DFT results

formula & symmetry & system & method & remark & result & measured \\
\hline
MnS & I-4m2 & -1.5% biaxial strain in the (001) plane & PBE & - & largest spin moment on one atom 3.999 μB; energy relative to the unstrained cell 1.769 meV/atom; mean in-plane stress, positive in tension -0.877 GPa & unstrained MnS (Fm-3m): ordered moment 4.54 μB (powder, for Mn, 4.2 K, neutron diffraction) \\
Mg5S2Se2Te & R3m & - & PBEsol & - & density 3.019 g/cm³; mean distance to the nearest neighbour 2.524 Å; lattice constant a 4.192 Å; lattice constant c 51.08 Å; mean distance from the Mg site to its 4 nearest neighbours 2.568 Å & - \\
WAlN2 & P3m1 & +2.4% biaxial strain in the (0001) plane & AM05 & - & calculated band gap 0.00 eV & - \\
GeSb2Te4 & - & 2D sheet, +2% uniaxial strain along a shortest lattice vector & PBE & - & energy relative to the unstrained cell 2.020 meV/atom; uniaxial stress, positive in tension 1.552 N/m & - \\
β-MoSi2 & - & +2% biaxial strain in the (0001) plane & PBE & - & lowest optical phonon at the zone centre (negative if imaginary) 187.4 cm⁻¹ & - \\
TiVO4 & Pc & +1% uniaxial strain along [001] & PBE & - & net moment 0.17 μB/atom & - \\
ordered GaP0.5As0.5 & P3m1 & - & PET-OMAD-S (machine-learned potential) & - & elastic constant C44 32.90 GPa; Poisson's ratio (Hill average) 0.259; Vickers hardness (empirical estimate) 6.086 GPa; longitudinal speed of sound in a polycrystal 5.097 km/s; transverse speed of sound in a polycrystal 2.907 km/s; elastic Debye temperature 346.7 K & - \\
Bi4Te3SSe2 & Pm & -2% uniaxial strain along [001] & GFN1-xTB (tight binding) & - & energy relative to the unstrained cell 0.983 meV/atom; uniaxial stress, positive in tension -0.569 GPa & - \\
In2Ga2Se3Te & - & 2D sheet & PBE & doubtful & electron affinity 4.05 eV & - \\
ordered Cd0.25Zn0.75 & Pmm2 & -0.8% uniaxial strain along [010] & PBE & - & lattice constant a 2.987 Å; lattice constant b 4.307 Å; lattice constant c 5.361 Å; density 7.429 g/cm³; mean distance to the nearest neighbour 2.743 Å; shortest distance from Zn to its first shell of neighbours 2.703 Å & - \\
layered hexagonal ScN & - & -2% uniaxial strain along [0001] & revPBE+D3(BJ)-ATM & - & volume 13.0 Å³/atom & unstrained ScN (Fm-3m): volume 11.46 Å³/atom (diffraction) \\
ordered Ge0.25Si0.75 & P2/m & -0.8% biaxial strain in the (100) plane & mBJ & - & calculated smallest direct gap 1.187 eV & - \\
LiPd2FeO4 & C2/m & - & PBE & - & lattice constant a 12.04 Å; lattice constant b 2.819 Å; lattice constant c 5.056 Å; density 6.618 g/cm³; mean distance to the nearest neighbour 1.906 Å; β of the conventional cell 96.74 ° & - \\
LiTaO3 & Cmcm & - & SevenNet-0 (machine-learned potential) & - & energy relative to the R3c structure 146.0 meV/atom & - \\
rock-salt CsCl & Fm-3m & - & r2SCAN & - & volume 43.0 Å³/atom & volume 43.24 Å³/atom (diffraction) \\
KNaSbNbO6 & F-43m & +1.5% biaxial strain in the (110) plane & HSE06@PBE & - & calculated band gap 3.85 eV & - \\